{"formula": "AgCN", "sg": "R3m", "xc": "r2SCAN+rVV10", "highest Γ-point phonon frequency without LO–TO splitting [1/cm]": 2211, "phonon frequency ω of the strongest Raman-active mode with 120 < ω < 400 cm⁻¹ [1/cm]": 286, "absolute Raman efficiency of the dominant line in the 120–400 cm⁻¹ window [10⁻⁹ per cm and steradian]": 237.1, "integrated intensity of the strongest Raman peak between 120 and 400 cm⁻¹ relative to the whole spectrum [%]": 21, "total Raman scattering efficiency in the 120–400 cm⁻¹ range (excluding LO modes) [10⁻⁹ per cm and steradian]": 237.1, "experiment": "highest zone-centre phonon = 2164 cm⁻¹ (powder, infrared spectroscopy)"}